crystal	space group	theory	average volume per atom [Å³/atom]	expt.
ordered CdS0.75Se0.25	P3m1, No. 156	r2SCAN	26.3	-
Al5Ga3As4Sb4	Pm	r2SCAN	26.1	-
chalcopyrite copper aluminum sulfide	I-42d, No. 122	r2SCAN	18.4	volume 18.57 Å³/atom (diffraction)
hcp zinc	P6_3/mmc, No. 194	PBE	15.2	volume 15.21 Å³/atom (diffraction)
zinc-blende GaP	F-43m	GFN1-xTB (tight binding)	22.5	volume 20.24 Å³/atom (diffraction)
ordered AlAs0.5Sb0.5	P3m1, No. 156	PBEsol	25.9	-
rock-salt aluminum nitride	-	r2SCAN	8.2	AlN (P63mc): volume 10.43 Å³/atom (diffraction)
ZrNb2Mo3C6	P2/m	MACE-MPA-0 (machine-learned potential)	11.2	-
CdBe4S3Se2	R3m, No. 160	r2SCAN	17.5	-
In3Al2BN6	P31m, No. 157	PW91	12.4	-
Cs2TeSe2	Cmc2_1, No. 36	MACE-MPA-0 (machine-learned potential)	42.3	-
MnCu2	P-3m1, No. 164	PBE	11.5	-
face-centered cubic gold	-	PET-OMat-S (machine-learned potential)	17.9	volume 16.96 Å³/atom (diffraction)
Sb4Se3TeS2	Pm, No. 6	PBE+D3(BJ)	26.3	-
cubic perovskite caesium cadmium bromide	Pm-3m, No. 221	rev-vdW-DF2	34.3	volume 30.28 Å³/atom (diffraction)
hexagonal lutetium disilicide	-	PET-OMat-S (machine-learned potential)	18.2	volume 16.44 Å³/atom (diffraction)
SnSSe	C2/m, No. 12	PBE+D3(BJ)	24.0	-
W2MoSi6	C2/m, No. 12	PET-MAD-S 1.6 (machine-learned potential)	13.3	-
GaB3Sb2P2	Cmm2, No. 35	LDA	16.3	-
FeCoNi2	Pmm2, No. 25	PET-OMat-S (machine-learned potential)	11.0	-
rock-salt InN	Fm-3m	rev-vdW-DF2	13.1	InN (P63mc): volume 15.39 Å³/atom (diffraction)
tetragonal zircon bismuth orthovanadate	I4_1/amd, No. 141	PBEsol	14.3	volume 14.63 Å³/atom (diffraction)
zirconium diboride (ZrB2)	Cmmm, No. 65	PET-OMat-S (machine-learned potential)	10.3	ZrB2 (P6/mmm): volume 10.18 Å³/atom (diffraction)
Sc2Hf2Cu3Ag	I4mm	rev-vdW-DF2	17.6	-
PdSe2	Pa-3	PBEsol	19.4	PdSe2 (Pbca): volume 21.20 Å³/atom (diffraction)
ordered Si0.25Ge0.75O2	P3m1, No. 156	PBEsol	20.4	-
KLuS2	R-3m	r2SCAN	24.7	volume 24.61 Å³/atom (301 K, diffraction)
PdNiGaAs	Pmn2_1, No. 31	PBEsol	14.6	-
WMoSb2	P-6m2	PET-OMat-S (machine-learned potential)	20.1	-
NbW3	Fm-3m, No. 225	PBE	16.5	-
GaSbP6	R3m	PET-OMAD-S (machine-learned potential)	18.8	-
PdTeSe	P3m1, No. 156	rev-vdW-DF2	23.0	-